crystal	symmetry	system	method	cell volume per atom [Å³ per atom]	measured
ferroelectric orthorhombic zirconium(IV) oxide	-	-	GGA-PBEsol	11.2	volume = 11.28 Å³/atom (diffraction)
Ti2CoCu	P4/mmm	-	MACE-MPA-0 (machine-learned potential)	13.9	-
marcasite-type OsAs2	-	-	r2SCAN meta-GGA	17.0	volume = 16.82 Å³/atom (diffraction)
In2AlP2Sb	Imm2	-	WC	26.9	-
TaMoS4	P-6m2	+1.2% (0001) biaxial strain	PBE+D3(BJ)	18.4	-
beta-plumbic oxide	-	-	r2SCAN meta-GGA	14.2	volume = 13.87 Å³/atom (diffraction)
W2Mo2Se7Te	P3m1	+1% (0001) biaxial strain	GFN1-xTB (tight binding)	19.5	-
Pt3PdGeSi3	Pm	-1.5% biaxial strain in the (100) plane	PET-OMAD-S (machine-learned potential)	14.9	-
Cd2SeTe	R-3m	-	DFT-LDA	24.2	-
roquesite (copper indium disulfide)	-	-	WC	21.2	volume = 21.22 Å³/atom (diffraction)
AlBNAs	R3m	-2.25% (10-10) biaxial strain	DFT-LDA	11.7	-
Mg2CdZn2O5	R3m	uniaxial [0001] strain of -1.5%	GGA-PBEsol	12.6	-
WCo3	Pm-3m	-	GGA-PBE	11.6	WCo3 (P63/mmc): volume = 11.69 Å³/atom (diffraction)
CoZnSiO4	Imma	-2% biaxial strain in the (100) plane	rigid-ion Morse (force field)	9.6	-
In4GaSb5	Imm2	+2.4% uniaxial strain along [001]	GGA-PBE	35.4	-
W2RhCo5	Amm2	+3% (100) biaxial strain	PET-OMat-S (machine-learned potential)	12.6	-
Ba2Hf2P3Cl3	P-6m2	-4.5% biaxial strain in the (0001) plane	PET-OMAD-S (machine-learned potential)	22.2	-
ZnCdTe2	P-4m2	+2.4% (001) biaxial strain	PBEsol+D3(BJ)+U	30.1	-
SbAgF4	R-3m	-	SevenNet-0 (machine-learned potential)	15.7	-
tetragonal rutile vanadium(IV) oxide	-	-0.5% (001) biaxial strain	PET-OMAD-S (machine-learned potential)	9.4	unstrained VO2 (P42/mnm): volume = 9.77 Å³/atom (diffraction)
K3RbSeTe4	Imm2	-	PBEsol+D3	39.5	-
IrCo	Pm	-2% (010) biaxial strain	GGA-PBE	12.6	-
SnPbSi4Ge6	Pm	-	GGA-PBE	24.9	-
rock salt titanium(III) nitride	Fm-3m	-	GFN1-xTB (tight binding)	9.2	volume = 9.49 Å³/atom (diffraction)
MnP-type nickel monosilicide	-	+1.6% (001) biaxial strain	GGA-PBE	12.4	unstrained NiSi (Pnma): volume = 12.10 Å³/atom (diffraction)
PtCo4Al7	Pmmm	-	SevenNet-l3i5 (machine-learned potential)	15.1	-
TiPdZn2	Fm-3m	-	GGA-PBE	14.8	-
LuBr2	Fm-3m	-	GGA-PBEsol	26.1	-
AuInO2	P3m1	-	MACE-MPA-0 (machine-learned potential)	18.1	-
half-Heusler ZrCoBi	-	uniaxial [001] strain of -0.5%	GGA-PBE	20.3	-
Eu2FeF6	Cmce	-	PBE+U	16.2	-
rutile hafnium(IV) oxide	-	-	GGA-PBE	12.5	HfO2 (P21/c): volume = 11.53 Å³/atom (diffraction)